Sr4TaNbO9 (space group P3c1, no. 158) by PET-OMat-S (machine-learned potential) → volume 15.7 Å³ per atom
CaO2 (space group Pa-3, no. 205) by TM → volume 13.3 Å³ per atom
Ta6W5Mo (space group Immm) by HISS → volume 16.6 Å³ per atom
C22H16N2 (space group P2_1/c, no. 14), at p = 0.5 GPa by HSE06+D3 → volume 9.7 Å³ per atom [experiment: C22H16N2 (P21/c) at ambient pressure: volume = 10.29 Å³/atom (120 K, diffraction)]